Calculated properties

crystal; symmetry; case; measured; method; remark; result
Tl2Ag2SeS; P4mm; 1 + 1 superlattice; -; rev-vdW-DF2; -; median energy of the optical transitions 2.491 eV
FeCl2; -; sheet, two layers, parallel, Cl over Fe; -; LDA; -; net magnetic moment 1.33 μB per atom
ordered Mg0.5Zn0.5SnSb2; P2221; superlattice with a 2 + 2 repeat; -; HSE06; -; calculated band gap 0.67 eV
B19 TiPd; -; -; -; AM05; doubtful: it includes the strain energy of another functional's geometry; formation energy -0.55 eV per atom
Sc4AuCu2Cd; R-3m; -; -; r2SCAN+D3(BJ); -; formation energy -0.43 eV per atom
ZnSe; Fm-3m; -; ZnSe (cubic, F-43m): band gap 2.8 eV; WC; -; calculated band gap 0.00 eV
ordered BaMo0.5W0.5O4; I-4; superlattice with a 1 + 1 repeat; -; BLYP+U; doubtful; hole mass (harmonic mean over directions) 3.416 m_e
Co4LiGaGe2; P4/mmm; superlattice with a 1 + 1 repeat; -; WC; -; density of states within about 0.4 eV of the Fermi level 0.615 states/eV per atom
L12 TiPd3; -; -; TiPd3 (P63/mmc): formation enthalpy -260 kJ/mol; MS-B86bl; doubtful: it includes the strain energy of another functional's geometry; formation energy -0.71 eV per atom
Zr2CoNiGe2; Pmc21; superlattice with a 1 + 1 repeat; -; MS-B86bl; doubtful: it includes the strain energy of another functional's geometry; formation energy -0.80 eV per atom
B19 TiAu; Pmma; -; -; rMS-RPBEl; -; net magnetic moment 0.53 μB per atom
Mn2SSe2; -; two-dimensional (2D) nanosheet; -; LDA; -; "density of states within about 0.2 eV of the Fermi level 0.806 states/eV per atom; spin polarisation near the Fermi level 29.02 %; largest spin moment on one atom 3.081 μB"
TaPt2; Cmcm; -; -; PBEsol; -; formation energy -0.76 eV per atom
Ti2ON; P-62m; superlattice with a 2 + 2 repeat; -; r²SCAN; -; "density 5.005 g/cm³; mean distance to the nearest neighbour 2.013 Å; lattice constant a 5.048 Å; lattice constant c 11.34 Å; mean distance from O to its 5 nearest neighbours 2.102 Å; mean distance from N to its 5 nearest neighbours 2.058 Å"
K2BrCl; P4/mmm; 3 + 3 superlattice; -; PBEsol; -; static dielectric constant 5.6
Nb2Ru3Ge2; R3m; -; -; PET-OMat-S (machine-learned potential); -; bulk modulus 204 GPa